| crystal | space group | system | method | remark | calculated minimum vertical band gap [eV] | lab value |
|---|---|---|---|---|---|---|
| aluminum niobate | P-4m2 | at the lattice parameters of ScNbO₄ | DFT-PBE | - | 1.784 | - |
| MgGeTi₂O₆ | R3 | - | DFT (LDA) | - | 2.068 | - |
| Zr₃Si₃N₈ | C2 | - | DFT-r2SCAN | - | 1.956 | - |
| Sn₂CdMgO₆ | R3 | biaxially strained by -1% in the (0001) plane | DFT-r2SCAN | - | 2.365 | - |
| BiRbCs₂F₆ | Fm-3m | biaxially strained by +1.6% in the (001) plane | PBE0@PBE | - | 7.032 | - |
| Al₄P₂AsSb | Cm | - | HSEsol | - | 1.538 | - |
| cubic lanthanum aluminate | Pm-3m | -1% uniaxial deformation along [001] | HSE06@PBE | - | 5.248 | unstrained LaAlO3 (R-3c): band gap 5.6 eV (single crystal, optical measurement) |
| WO2 | - | sheet | DFT (LDA) | - | 1.994 | - |
| AgTaO3 | Pm-3m | - | AM05 | - | 2.158 | - |
| Sn₃ZrSe₈ | P-3m1 | -1.5% uniaxial deformation along [1-100] | r²SCAN0 | - | 1.552 | - |
| Al₅Ga₃N₈ | P3m1 | P3m1 ordering, 38% unlike pairs | DFT-PBE | - | 3.149 | - |
| rock-salt SrSe | Fm-3m | at 1 GPa | PBEsol+SOC | - | 2.532 | SrSe (NaCl type, Fm-3m) at ambient pressure: smallest direct gap 4.47 eV (single crystal, 2 K, direct gap at X point) |
| ZnCdS₂ | P-4m2 | - | PBE+D3 | - | 1.510 | - |
| In4C2TeSe | R3m | - | DFT-HSE06 | - | 0.229 | - |
| In3Ga2AlN6 | P3m1 | +1% uniaxial strain along [0001], other dimensions held | DFT-PBEsol | doubtful: the gap is so narrow that the bands may be crossed or inverted | 0.030 | - |
| Li₆O₂ClBr | P4/mmm | +2.4% uniaxial deformation along [001] | HSE06@PBE | - | 6.085 | - |